Computed values

Compound, Symmetry, Theory, Calculated band gap [eV], experiment
triclinic Zn17V6O32, P-1, r²SCAN, 1.67, -
Li8PbO6, R-3, DD-r2SCANH with spin-orbit coupling, 5.51, -
1T-GeI2, -, HSE, 2.60, band gap 2.59 eV (optical measurement)
tetragonal K2O, P42/mnm, HSE, 1.85, -
YTeCl, P21/m, HSE, 2.48, -
orthorhombic Ag2Se, Pbcm, HSE, 1.89, "Ag2Se (orthorhombic, P212121): band gap 0.15 eV"
monoclinic CsGeBrCl2, Cm, r2SCAN+rVV10, 1.35, -
BaZn2P2, I4/mmm, HSE, 0.49, -
tetragonal NbGeSb, P4/nmm, r2SCAN+rVV10, 0.00, -
CdIn2Te3, P3m1, r2SCAN+rVV10, 0.35, -
orthorhombic Ag2SrGeS4, I222, HSE, 1.41, "Ag2SrGeS4 (tetragonal Ag2BaGeS4 type, I-42m): band gap 1.73 eV (powder, diffuse reflectance)"
CdSiN2, Pmc21, HSE, 2.48, -
orthorhombic Ra2SrBr6, Immm, DD-r2SCANH with spin-orbit coupling, 6.84, -
cubic Ca3LaPd4, Im-3m, r²SCAN, 0.00, -
AlPS4, P222, HSE, 3.57, -
rhombohedral TlScO2, R-3m, HSE, 1.44, -